Benchmark for C7H6N2 (P21)

Volume
- expt.: 9.55 Å³/atom (110 K, diffraction)
- calculated, PET-OMAD-S+D3(BJ) (machine-learned potential): 8.945 Å³/atom
- calculated, HSE06+D3: 9.541 Å³/atom
- calculated, r2SCAN+D3(BJ): 9.249 Å³/atom
- calculated, rVV10: 9.306 Å³/atom
- calculated, r2SCAN+rVV10: 9.16 Å³/atom